[HSE] Cd6SeS3Te2 in No. 5 (remark: without LO-TO splitting): highest phonon wavenumber at q = 0 (without LO–TO splitting) = 265 cm-1
[GGA-PBEsol] Ba2ZnAl7 in No. 115 (remark: without LO-TO splitting): highest phonon wavenumber at q = 0 (without LO–TO splitting) = 342 cm-1
[GGA-PBEsol] Sc2O3 in No. 12 (remark: without LO-TO splitting): highest phonon wavenumber at q = 0 (without LO–TO splitting) = 665 cm-1 [lab value: Sc2O3 (Ia-3): highest zone-centre phonon = 669 cm⁻¹ (powder, Raman)]
[SG4] Si-III, +1.5% uniaxial strain along [001] (remark: doubtful: differences from other cells or methods may come from unequal k-meshes, smearings or other settings; without LO-TO splitting): highest phonon wavenumber at q = 0 (without LO–TO splitting) = 471 cm-1 [lab value: unstrained Si (diamond, Fd-3m): highest zone-centre phonon = 520.2 cm⁻¹ (single crystal, 298 K, Raman scattering)]
[GFN1-xTB (tight binding)] ordered Ga0.25Al0.75P0.75Sb0.25 in No. 8 (remark: without LO-TO splitting): highest phonon wavenumber at q = 0 (without LO–TO splitting) = 403 cm-1
[HSE] ordered In0.5Al0.5P0.25Sb0.5As0.25 in No. 5, on the lattice of Ga2Al2PSb2As (remark: without LO-TO splitting): highest phonon wavenumber at q = 0 (without LO–TO splitting) = 455 cm-1
[GGA-PBEsol] ordered Cs0.5Na0.5TaO3 in No. 225 (remark: without LO-TO splitting): highest phonon wavenumber at q = 0 (without LO–TO splitting) = 868 cm-1
[HSE] Ta2Nb3Mn in No. 166 (remark: without LO-TO splitting): highest phonon wavenumber at q = 0 (without LO–TO splitting) = 364 cm-1
[GGA-PBEsol] Ga2AlNP2 in I-4m2, +1.5% uniaxial strain along [001] (remark: without LO-TO splitting): highest phonon wavenumber at q = 0 (without LO–TO splitting) = 515 cm-1
[GGA-PBEsol] LaHgHfSb3 in No. 11 (remark: without LO-TO splitting): highest phonon wavenumber at q = 0 (without LO–TO splitting) = 162 cm-1
[r²SCAN] Na2ThAs2 in No. 164, +2.4% biaxial strain in the (11-20) plane (remark: without LO-TO splitting): highest phonon wavenumber at q = 0 (without LO–TO splitting) = 191 cm-1
[r2SCAN+D3(BJ)] Mg2ZrS3O in No. 8 (remark: without LO-TO splitting): highest phonon wavenumber at q = 0 (without LO–TO splitting) = 548 cm-1
[GGA-PBEsol] ZrVMo in No. 156 (remark: without LO-TO splitting): highest phonon wavenumber at q = 0 (without LO–TO splitting) = 220 cm-1
[GGA-PBEsol] TaAs2 in No. 181 (remark: without LO-TO splitting): highest phonon wavenumber at q = 0 (without LO–TO splitting) = 214 cm-1 [lab value: TaAs2 (monoclinic, C2/m): highest zone-centre phonon = 286.3 cm⁻¹ (single crystal, 10 K, polarized Raman scattering)]
[GGA-PBEsol] ZrV2C2 in Immm (remark: without LO-TO splitting): highest phonon wavenumber at q = 0 (without LO–TO splitting) = 704 cm-1
[BEEF-vdW] NaSbTe2 in No. 99 (remark: without LO-TO splitting): highest phonon wavenumber at q = 0 (without LO–TO splitting) = 181 cm-1
[MACE-MPA-0 (machine-learned potential)] AlB3As4 in No. 160, at 16 GPa (remark: without LO-TO splitting): highest phonon wavenumber at q = 0 (without LO–TO splitting) = 615 cm-1
[GGA-PBEsol] Lu3ScS8 in P1, on the lattice of YLu3S8 (remark: without LO-TO splitting): highest phonon wavenumber at q = 0 (without LO–TO splitting) = 493 cm-1
[GGA-PBEsol] Rb2Cs2OBr2 in No. 139 (remark: without LO-TO splitting): highest phonon wavenumber at q = 0 (without LO–TO splitting) = 232 cm-1
[PET-OMat-S (machine-learned potential)] BaSrPdAg in No. 38 (remark: without LO-TO splitting): highest phonon wavenumber at q = 0 (without LO–TO splitting) = 116 cm-1
[GGA-PBEsol] BaCa2P2 in No. 164, +3% uniaxial strain along [11-20], other dimensions held (remark: without LO-TO splitting): highest phonon wavenumber at q = 0 (without LO–TO splitting) = 234 cm-1
[GGA-PBEsol] ScAlGa in No. 139 (remark: without LO-TO splitting): highest phonon wavenumber at q = 0 (without LO–TO splitting) = 313 cm-1
[r²SCAN] Rb2AuAgTe2 in No. 12 (remark: without LO-TO splitting): highest phonon wavenumber at q = 0 (without LO–TO splitting) = 217 cm-1
[r2SCAN+D3(BJ)-ATM] Ca2LaTaO6 in No. 148 (remark: without LO-TO splitting): highest phonon wavenumber at q = 0 (without LO–TO splitting) = 770 cm-1
[r²SCAN] ScPtPdIn in F-43m (remark: without LO-TO splitting): highest phonon wavenumber at q = 0 (without LO–TO splitting) = 216 cm-1
[r²SCAN] Zn4AsPN6 in No. 8, +2% biaxial strain in the (010) plane (remark: without LO-TO splitting): highest phonon wavenumber at q = 0 (without LO–TO splitting) = 928 cm-1
[MACE-MPA-0 (machine-learned potential)] ZrSn2GeO8 in No. 82 (remark: without LO-TO splitting): highest phonon wavenumber at q = 0 (without LO–TO splitting) = 696 cm-1
[GGA-PBEsol] ordered Hf0.25Zr0.75NbN in No. 107 (remark: without LO-TO splitting): highest phonon wavenumber at q = 0 (without LO–TO splitting) = 564 cm-1
[PET-MAD-S 1.6 (machine-learned potential)] Zn4S2SeTe in R3m (remark: without LO-TO splitting): highest phonon wavenumber at q = 0 (without LO–TO splitting) = 329 cm-1
[r²SCAN] Zn3MoO6 in No. 148 (remark: without LO-TO splitting): highest phonon wavenumber at q = 0 (without LO–TO splitting) = 812 cm-1
[r²SCAN] ordered Sc0.5Al0.5N in No. 141, -3% biaxial strain in the (110) plane (remark: without LO-TO splitting): highest phonon wavenumber at q = 0 (without LO–TO splitting) = 743 cm-1
[r²SCAN] Sc3In2AgSe8 in R3m (remark: without LO-TO splitting): highest phonon wavenumber at q = 0 (without LO–TO splitting) = 291 cm-1